First-principles data

compound  symmetry  system  method  remark  result  experimental value
Mg3Zn2O5(110)  I4/mmm, tetragonal  d_slab = 6.4 Å  PBE  -  calculated band gap 2.1 eV  -
Ga2SeS  P6_3mc, hexagonal  sheet, 2L  r2SCAN+D3(BJ)  doubtful  ionization potential (IP) 6.2 eV  -
TaMoN2  P-3m1  -  PBE  without LO-TO splitting  highest Γ-point phonon frequency 569 cm-1  -
La3Pt3In2Ga  Amm2, orthorhombic  -  r2SCAN  -  formation energy -1.1 eV/atom  -
KLaHf2O6(100)  Imm2, orthorhombic  d_slab = 8.8 Å  HSEsol  doubtful: the cells may differ in a second way, such as a distortion that only some of them made, so their differences needn't come from the stated change  calculated E_g (direct) 5.206 eV  -
K2PtH4(100)  I4/mmm, tetragonal  d_slab = 11.3 Å  HSE06@PBE  -  ionization potential (IP) 5.8 eV  -
cesium tetrabromoaluminate  Pnma, orthorhombic  -  PBE  -  lattice parameter along the a axis 12.63 angstrom; lattice constant b 7.696 angstrom; lattice parameter c 10.31 angstrom  a = 12.214, b = 7.53, c = 9.929 Å (293 K, diffraction, on the paper's own axes)
K2MnV2O7  P-42_1m, tetragonal  Ti_V center, substituted fraction x = 1/4  HSE06  -  calculated energy of the lowest unoccupied state relative to the highest occupied state 1.552 eV; total spin moment m_s of the cell 9 Bohr magnetons; maximum site-projected spin moment 4.398 Bohr magnetons  -
Sn3SiC4  P-43m, cubic  P_Sn center, substituted fraction x = 1/12  r2SCAN+D3(BJ)  doubtful: the moment doesn't fit the electron count, so bands are partly filled on this k-mesh  total spin moment m_s of the cell 0.619 Bohr magnetons; maximum site-projected spin moment 0.036 Bohr magnetons  -
magnesium niobate  P-42_1m, tetragonal  Ir_Nb center (site 1 of 2), substituted fraction x = 1/8  optB86b-vdW  -  total spin moment m_s of the cell 2.001 Bohr magnetons; maximum site-projected spin moment 1.004 Bohr magnetons  -
1T-hafnium disulfide  -  Cl_S center, substituted fraction x = 1/18  LDA  doubtful: it includes the strain energy of another functional's geometry  substitutional energy -0.4 eV  -
Be2Cd2HgTe5(11-20)  R3m, rhombohedral  d_slab = 8.6 Å  PET-OMAD-S (machine-learned potential)  -  surface energy γ 0.2 J m-2  -
MgZnO2  P-4m2, tetragonal  -  r2SCANh  -  calculated widest DOS gap near the Fermi level E_F 3.288 eV; calculated energy of the lowest unoccupied state relative to the highest occupied state 3.288 eV  Mg0.5Zn0.5O (alloy): band gap = 4.5 eV (film)
HfSn3Se8  -  sheet  PBEsol  -  lattice parameter along the a axis 7.575 angstrom; mean distance to the closest neighbouring atom 2.685 angstrom; separation of the outermost nuclei along the surface normal 3.191 angstrom; average nearest-neighbor distance around Se (CN = 3) 2.704 angstrom  -
In2GaSb3  P3m1  Si substituting for In (site 1 of 2), 1 in 8  PBEsol  -  substitutional energy 1.1 eV  -
GaB6As  C2, monoclinic  neutral O_i center, vs. pure elements, 32 atoms/cell  r2SCAN+rVV10  doubtful: it includes the strain energy of another functional's geometry  defect formation enthalpy ΔH_f -1.5 eV  -